DFT results

## Mg2Sc3Ni2, (110) film, about 11 Å thick (on the ordered crystal's own axes), with In for the outermost Mg
LDA results
magnetic moment per atom: 0.00 Bohr magnetons per atom

## La2Pt6Zn in P-3m1
HSE06 results
density of states within about 0.2 eV of the Fermi energy: 0.251 states/eV per atom

## V3W3N4 in P4mm, (110) surface plane, 4.1 Å thick
r2SCAN results
density of states within about 0.2 eV of the Fermi energy: 0.526 states/eV per atom

## ordered Zr0.5Ti0.5O2 in I4_1md, neutral vacant Zr site, 36-site supercell
HSE06 results
theoretical max. energy gap near EF: 2.158 eV
theoretical E_LUMO − E_HOMO: 0.000 eV
cell spin magnetic moment: 4 Bohr magnetons
highest spin magnetic moment among all atomic sites: 1.046 Bohr magnetons
experiment: undoped Zr0.5Ti0.5O2 (alloy, Pbcn): band gap = 3.65 eV (diffuse reflectance at room temperature)

## MnCoS2 in P-4m2
r²SCAN+D3(BJ) results
cell volume per atom: 15.9 Å3/atom

## Ag5Cu2Al7 in P-6m2
vdW-DF3-opt1 results
density of states within about 0.4 eV of the Fermi energy: 0.275 states/eV per atom

## UCoGe in Pnma, (010) surface plane, 8.7 Å thick
r2SCAN results
remark: doubtful
density of states within about 0.2 eV of the Fermi energy: 0.926 states/eV per atom
degree of spin polarisation around EF: 34.91 %
highest spin magnetic moment among all atomic sites: 2.098 Bohr magnetons

## BaIrCu in C2/m, (100) surface plane, 10.6 Å thick
r2SCAN results
surface energy γ: 0.63 J/m^2